DFT results

Ag3 Co5 (space group P3m1)
functional: hybrid DFT (HSE06)
ΔH_f: 0.08 eV atom⁻¹

La2 Pd3 Pt9 Sb2 (space group I4/mmm)
functional: MS1
remark: doubtful: it includes the strain energy of another functional's geometry
ΔH_f: -0.51 eV atom⁻¹

Al1 Co1 Mn2 (space group P4mm)
functional: DFT (r2SCAN)
ΔH_f: -0.19 eV atom⁻¹

LuNi (space group Pnma)
functional: DFT (PBEsol)
ΔH_f: -0.48 eV atom⁻¹
experimental value: formation enthalpy -95 kJ/mol (give or take 0.023, by high-temperature direct synthesis calorimetry)

Fe5 Rh1 (space group C2/m)
functional: r2SCAN+rVV10
remark: doubtful: it includes the strain energy of another functional's geometry
ΔH_f: -0.11 eV atom⁻¹

Au6 Bi2 Ge1 (space group P-3m1)
functional: hybrid DFT (HSE06)
remark: doubtful: it includes the strain energy of another functional's geometry
ΔH_f: 0.08 eV atom⁻¹

Pt1 Sr1 Zn1 (space group P-62m)
functional: DFT (PBEsol)
ΔH_f: -0.61 eV atom⁻¹

Ag2 Al1 Cu1 (space group P4mm)
functional: hybrid DFT (HSE06)
remark: doubtful: it includes the strain energy of another functional's geometry
ΔH_f: -0.07 eV atom⁻¹

Y2TeS (space group P63/mmc)
functional: hybrid DFT (HSE06)
remark: doubtful: it includes the strain energy of another functional's geometry
ΔH_f: -1.93 eV atom⁻¹

Ge2 Zr3 (space group P4/mbm)
functional: WC
ΔH_f: -0.90 eV atom⁻¹

Mg4Au5Al (space group P4/mmm)
functional: hybrid DFT (HSE06)
remark: doubtful: it includes the strain energy of another functional's geometry
ΔH_f: -0.54 eV atom⁻¹

KRuO3 (space group R-3m)
functional: TM
remark: doubtful: it includes the strain energy of another functional's geometry
ΔH_f: -1.25 eV atom⁻¹

Zr2S3 (space group R-3)
functional: MACE-MPA-0 (machine-learned potential)
ΔH_f: -1.58 eV atom⁻¹

RhPt3In (space group Cmcm)
functional: r2SCAN+D3(BJ)-ATM
ΔH_f: -0.29 eV atom⁻¹

S1 Sb3 Sc5 (space group P6₃/mcm)
functional: DFT (PBEsol)
ΔH_f: -1.24 eV atom⁻¹

NiAu2Sn4 (space group C2/m)
functional: r2SCAN+rVV10
ΔH_f: -0.17 eV atom⁻¹

Sc2Ti2Sn2N (space group I4/mmm)
functional: hybrid DFT (HSE06)
remark: doubtful: it includes the strain energy of another functional's geometry
ΔH_f: -1.02 eV atom⁻¹

Fe1 Ni6 (space group Immm)
functional: MS-PBEl
remark: doubtful: it includes the strain energy of another functional's geometry
ΔH_f: -0.04 eV atom⁻¹

Co3NiPt4Se16 (space group P1)
functional: DFT (PBEsol)
remark: doubtful: it includes the strain energy of another functional's geometry
ΔH_f: -0.33 eV atom⁻¹

Rh1 Ru5 Ta6 (space group C2/m)
functional: MS1
remark: doubtful: it includes the strain energy of another functional's geometry
ΔH_f: -0.42 eV atom⁻¹

Ti2Co3Si (space group P63/mmc)
functional: r2SCAN+rVV10
remark: doubtful: it includes the strain energy of another functional's geometry
ΔH_f: -0.53 eV atom⁻¹

Co2 Ti3 W1 (space group P4/mmm)
functional: r2SCAN+rVV10
ΔH_f: -0.18 eV atom⁻¹

K4Pt2Te3Se (space group Cm)
functional: hybrid DFT (HSE06)
ΔH_f: -0.98 eV atom⁻¹

Mn1 Ni1 Sn1 (space group F-43m)
functional: DFT-LDA
remark: doubtful: it includes the strain energy of another functional's geometry
ΔH_f: 0.05 eV atom⁻¹

Ge1 Ru3 (space group P6₃/mmc)
functional: MS-B86bl
ΔH_f: 0.10 eV atom⁻¹

BaAgSb (space group I41md)
functional: r2SCAN+SOC
remark: doubtful: it includes the strain energy of another functional's geometry
ΔH_f: -0.89 eV atom⁻¹

Ba2In5Al2Ga (space group P-4m2)
functional: DFT (PBEsol)
ΔH_f: -0.37 eV atom⁻¹

Sc5 Sn1 Te5 (space group C2/m)
functional: SevenNet-l3i5 (machine-learned potential)
ΔH_f: -1.11 eV atom⁻¹

Al1 In2 Sb3 (space group Pmmn)
functional: DFT (r2SCAN)
remark: doubtful: it includes the strain energy of another functional's geometry
ΔH_f: 0.01 eV atom⁻¹

Al2 Ga2 In1 P5 (space group I-4m2)
functional: DFT-LDA
ΔH_f: -0.44 eV atom⁻¹

Au1 Cu1 Ge2 La1 (space group I-4m2)
functional: r2SCAN+rVV10+SOC
ΔH_f: -0.64 eV atom⁻¹

Ir3 V1 Y2 (space group R-3m)
functional: hybrid DFT (HSE06)
remark: doubtful: it includes the strain energy of another functional's geometry
ΔH_f: -0.98 eV atom⁻¹